DFT results

Task: estimate the rev-vdW-DF2 result for a (100)-oriented matlockite-type BaFCl surface (thickness t = 8.9 Å) (remark: doubtful: it includes the strain energy of another functional's geometry).
Answer: surface energy σ 0.5 J m-2

Task: estimate the GGA-PBE result for WNbSe4 (space group No. 187).
Answer: D(E) averaged from about 0.4 eV below to about 0.4 eV above EF 0.399 states/eV per atom

Q: What does GGA-PBE give for a (010)-oriented Ru2PSb surface (space group No. 31) (thickness t = 6.5 Å)?
A: The E_vac − EF is 4.3 eV.

Q: What does r²SCAN give for beta-Si3N4 (space group No. 176)?
A: The calculated band gap Eg is 5.0 eV.
In the lab, Si3N4 (Fd-3m) shows a band gap of 5.05 eV.